Computed values

At the SCAN level, In2B2P3As (Pmm2, no. 25) (remark: doubtful: it includes the strain energy of another functional's geometry) shows an E_form of 0.03 eV per atom.
According to revPBE, ZrTi2VSi4 (Pmmm) has a N(E) within ~0.2 eV of EF of 0.596 states/eV per atom.
According to PBE+D3(BJ), HfSSe (P2/m, no. 10) ((100) plane strained biaxially by +3%, remaining dimensions unchanged) (remark: doubtful) has a strain energy Es of 18.72 meV per atom.
At the PBE+D3(BJ) level, trigonal Te (P3121) (-1.5% uniaxial strain along [1-100]) shows a unit cell dimension a of 4.266 Å, a c of 5.998 Å, a volumetric mass density of 6.659 g/cm^3, an average nearest-neighbor distance ⟨dNN⟩ of 2.917 Å, a minimum first-shell coordination distance d_min of Te of 2.917 Å and a longest Te–X distance (X = first-shell neighbor) of 2.922 Å. Experiment gives unstrained Te (A8, P3121) a = 4.45 Å (293 K). Experiment gives unstrained Te (hexagonal-rhombohedral, metallic, P3121) a density of 6.24 g/cm³.
At the PBEsol level, GaAs (gallium arsenide) (-3% (001) biaxial strain) (remark: without LO-TO splitting) shows a highest-frequency Γ mode without LO–TO splitting of 275 cm-1. In the lab, unstrained GaAs (F-43m) shows a highest zone-centre phonon of 269.1 cm⁻¹ (polycrystal, 295 K, micro-Raman).
According to PBEsol, cubic BaTiO3 (Pm-3m) (+1.5% uniaxial strain along [111]) has an atomic volume of 12.6 Å³ per atom. Measurements on unstrained BaTiO3 (Pm-3m) find a volume of 12.89 Å³/atom (diffraction).
At the PBEsol level, ScTiO3 (R3m) shows a N(E) within ~0.2 eV of EF of 0.453 states/eV per atom.
At the rigid-ion Morse (force field) level, ZnSiO3 (zinc metasilicate) (C2/m, no. 12) (remark: doubtful: it relaxed to a cell whose proportions differ from the given one's by over 8%) shows an atomic volume of 10.8 Å³ per atom. Measurements on ZnSiO3 (C2/c) find a volume of 11.05 Å³/atom (diffraction).
At the r²SCAN level, GaSc5N6 (P3m1, no. 156) (in the In5GaN6 lattice) shows a theoretical smallest direct gap of 2.547 eV.
According to PBE, Pt3Mn (Pm-3m, no. 221) (in the MnCo3 lattice) has a magnetic moment of 0.88 μB per atom. When unstrained Pt3Mn (Cu3Au type, Pm-3m) is measured, the saturation moment per atom is 1.01 μB (0 K, ordered state).
At the RPBE level, In2CS (R-3m, no. 166) (remark: doubtful: it includes the strain energy of another functional's geometry) shows an E_form of 0.49 eV per atom.
At the PBEsol level, Pb2Mo (P6422, no. 181) (uniaxial strain ε = -0.75% along [1-100]) shows a strain energy Es of 0.470 meV per atom and a uniaxial stress (tension positive) of -0.838 GPa.
At the WC level, NbNiGe2Si2 (C2) (at 5 GPa) shows a N(E) within ~0.2 eV of EF of 0.680 states/eV per atom.
At the PBEsol level, Cd2SSe (P3m1, no. 156) (remark: doubtful) shows an atomic volume of 26.5 Å³ per atom.
At the PET-MAD-S 1.6 (machine-learned potential) level, Ti3SrBa2O9 (Pm, no. 6) (-0.8% (001) biaxial strain) shows a strain energy Es of 1.086 meV per atom and a mean biaxial stress (tension positive) of -1.740 GPa.
According to r²SCAN, a free-standing 2D crystal of B2PN (under an in-plane biaxial strain of -1.5%) has an electron affinity (EA) of 2.88 eV.
At the PBE+D3(BJ) level, BiSb3Se2Te4 (R3m, no. 160) shows a theoretical band gap of 0.17 eV.
According to PET-OMAD-S (machine-learned potential), CuAlAsBr (I212121) (-0.8% biaxial strain in the (001) plane) has an atomic volume of 23.0 Å³ per atom.
At the r²SCAN+rVV10 level, L12 Ir3Ta shows an atomic volume of 14.7 Å³ per atom. In experiments on Ir3Ta (Pm-3m), the volume is 14.70 Å³/atom (diffraction).
At the r²SCAN level, RhAl (rhodium aluminide) (P3m1, no. 156) shows an atomic volume of 14.4 Å³ per atom.
According to PBEsol, Ni7Hf4Ge6 (Im-3m, no. 229) (uniaxial strain ε = +1.6% along [001]) has a theoretical band gap of 0.00 eV.
According to r²SCAN, alpha-molybdenum diboride (P6/mmm, no. 191) ([0001], [11-20] shear strain component = +1.5%) has an average nearest-neighbor distance ⟨dNN⟩ of 1.960 Å, a minimum first-shell coordination distance d_min of B of 1.743 Å and a longest B–X distance (X = first-shell neighbor) of 1.744 Å.
According to HSEsol, Sn3As4 (P63/m, no. 176) has a theoretical band gap of 0.00 eV.
At the PBEsol level, Pd4CaBaSb4 (I4/mmm, no. 139) shows an atomic volume of 23.6 Å³ per atom.